compound  symmetry  case  functional  remark  highest phonon wavenumber at q = 0 (without LO–TO splitting) [cm-1]  experiment
SnGeO4  Cmmm  -2% biaxial strain in the (001) plane  PET-OMat-S (machine-learned potential)  without LO-TO splitting  772  -
AsBiN₂Sr₆  Fm3̄m  -  DFT-PBE  without LO-TO splitting  382  -
In₃Sn  Cmmm  biaxially strained by +1.5% in the (010) plane  DFT-PBE  without LO-TO splitting  101  -
Nb2C  P-3m1  +2.4% biaxial strain in the (0001) plane  DFT-PBEsol  without LO-TO splitting  602  -
ClLaS₄Sc₂  P4/mmm  -  DFT-r2SCAN  without LO-TO splitting  340  -
PbZrO3  P4mm  +2% biaxial strain in the (001) plane  DFT-PBEsol  without LO-TO splitting  543  -
Hg₂Se₃Te₃Zn₄  P3m1  -  Stillinger-Weber (force field)  without LO-TO splitting  313  -
AsIn₂N  R3m  biaxially strained by -3% in the (0001) plane  PET-OMat-S (machine-learned potential)  without LO-TO splitting  452  -
HLiS  Pmc2₁  uniaxial strain ε = -2% along [010]  DFT-PBEsol  without LO-TO splitting  2570  -
InN  -  biaxially strained by -2% in the (101̄0) plane  GFN1-xTB (tight binding)  without LO-TO splitting  441  InN (F-43m): highest zone-centre phonon = 457 cm⁻¹ (film, Raman scattering)
Cd₂SeTe  P4/mmm  -  DFT-PBEsol  without LO-TO splitting  143  -
anatase O₂Ti  -  biaxially strained by -1% in the (100) plane  GFN1-xTB (tight binding)  without LO-TO splitting  547  unstrained O2Ti (anatase, I41/amd): highest zone-centre phonon = 639 cm⁻¹ (powder, Raman)
B2 AlRu  Pm3̄m  -  DFT (LDA)  without LO-TO splitting  325  -
SSeSn  -  nanosheet  DFT-PBE  without LO-TO splitting  313  -
LaRu₃Si₂  P6/mmm  uniaxial strain ε = -1.5% along [0001]  MACE-MPA-0 (machine-learned potential)  without LO-TO splitting  384  -
high cristobalite (O₂Si)  -  uniaxial strain ε = +2.4% along [111]  DFT (LDA)  without LO-TO splitting  1172  unstrained O2Si (P42/mnm): highest zone-centre phonon = 966.2 cm⁻¹ (Raman)
ReSe₃TeW  P3m1  -  rev-vdW-DF2  without LO-TO splitting  292  -
Ga₂SSe  -  nanosheet, biaxial strain ε_∥ = -2%  DFT-PBEsol  without LO-TO splitting  360  -
NaGaSSe  R3m  -  PBE+D3(BJ)  without LO-TO splitting  300  -
fluorite-type CoSi2  Fm-3m  -  DFT-PBEsol  without LO-TO splitting  344  -
Te₂Zr  -  nanosheet  DFT-PBEsol  without LO-TO splitting  219  -
PbSe  -  nanosheet, biaxial strain ε_∥ = +2%  MACE-MPA-0 (machine-learned potential)  without LO-TO splitting  168  -
MgMnO₂  P3m1  -  rigid-ion Morse (force field)  not the ground state; without LO-TO splitting  573  -
K₂LiSb  Cmcm  -  DFT-PBE  without LO-TO splitting  440  -